First-principles data

| Crystal | Space group | Method | Remark | Result | measured |
|---|---|---|---|---|---|
| brucite Mg(OH)2 | P-3m1 | r²SCAN | without LO-TO splitting | ω_max(Γ) 3839 cm⁻¹ | highest zone-centre phonon = 3696 cm⁻¹ (brucite, powder, FTIR) |
| chalcopyrite silver gallium telluride | - | optB86b-vdW | without LO-TO splitting | ω_max(Γ) 196 cm⁻¹ | - |
| rock-salt SnTe | Fm-3m | vdW-DF3-opt2 | - | E_form -0.30 eV per atom | formation enthalpy = -14.5 kcal/mol (298 K) |
| tetragonal Cs2PdSe8 | I4_1/acd | r²SCAN+D3 | - | computed VBM–CBM gap 1.40 eV | - |
| monoclinic cobalt phosphorus trisulfide (CoPS3) | C2/m | optB86b-vdW | - | E_form -0.28 eV per atom | - |
| cesium-I | - | PBE0 | - | net magnetic moment μ 0.00 Bohr magnetons per atom | - |
| TbMnO3 | Pnma | HSE | 4f levels left out | computed E_g^dir 3.09 eV | smallest direct gap = 1.7 eV (single crystal, 295 K, ellipsometry) |
| monoclinic aluminum bromide (AlBr3) | P2_1/c | rVV10 | - | unit-cell parameter a 7.490 Å; b 6.865 Å; cell length c 10.037 Å; unit-cell angle β 96.65 ° | - |
| Ca2CuO3 | Immm | r²SCAN | - | single-crystal elastic constant C44 113 GPa; single-crystal elastic constant C66 42.3 GPa | - |
| rhombohedral YFe3 | R-3m | revPBE+D3 | - | net magnetic moment μ 1.30 Bohr magnetons per atom | net moment = 1.22 μB/atom (at a low temperature) |
| wolframite InTaO4 | P2/c | LDA | - | E_form -2.67 eV per atom | - |
| scheelite-type sodium periodate | - | GGA-PBE | of the electrons alone, at long wavelengths | optical refractive index 1.75; birefringence δ 0.0555 | refractive index = 1.705 (H0_4, tetragonal, at 589 nm, in the basal plane) |
| hexagonal Th7Rh3 | P6_3mc | vdW-DF2 | - | E_form -0.65 eV per atom | formation enthalpy = -757.3 kJ/mol, or -0.7849 eV/atom (hexagonal, 298 K) |
| orthorhombic vanadium(III) oxychloride (VOCl) | Pmmn | RPBE | it relaxed far from the starting structure | V/N 20.3 Å3/atom | volume = 16.44 Å³/atom (diffraction) |
| C54 TiSi2 | Fddd | GGA-PBEsol | - | rigidity modulus μ of the isotropic aggregate 120 GPa; aggregate Young's modulus 286 GPa; Poisson's ratio of a randomly oriented polycrystal 0.190; single-crystal elastic constant C11 336 GPa; single-crystal elastic constant C12 31.6 GPa; single-crystal elastic constant C13 88.5 GPa | shear modulus = 115 GPa, Young's modulus = 255.6 GPa (orthorhombic), Poisson's ratio = 0.24 |
| nitinol austenite | - | HSEsol | - | Ti spin moment 0.69 μ_B; Ni spin moment 1.16 μ_B | - |
| Magnéli phase tetratitanium heptoxide | - | RPBE | - | Ti spin moment 0.37 μ_B | - |
| monoclinic CsSbSe2 | P2_1/c | HSE | - | unit-cell parameter a 8.033 Å; b 10.306 Å; cell length c 7.414 Å; unit-cell angle β 101.65 ° | - |
| monoclinic chromium tetraphosphide (CrP4) | C2/c | revPBE+D3 | - | unit-cell parameter a 5.109 Å; b 10.552 Å; cell length c 5.538 Å; unit-cell angle β 109.90 ° | a = 5.191, b = 10.76, c = 5.771 Å (on the paper's own axes) |
| mullite-type Bi2Ga4O9 | - | vdW-DF3-opt2 | - | computed VBM–CBM gap 2.82 eV | band gap = 2.75 eV (powder) |
| Heusler Cu2MnIn | - | r²SCAN+D4 | - | V/N 14.5 Å3/atom | volume = 14.80 Å³/atom (diffraction) |
| olivine-type beryllium aluminate | - | BEEF-vdW | - | single-crystal elastic constant C33 491 GPa; single-crystal elastic constant C44 135 GPa; single-crystal elastic constant C66 132 GPa | - |
| orthorhombic LaAu | Pnma | r²SCAN0 | - | V/N 27.8 Å3/atom | - |
| defect chalcopyrite zinc gallium selenide | - | revPBE | - | V/N 26.0 Å3/atom | - |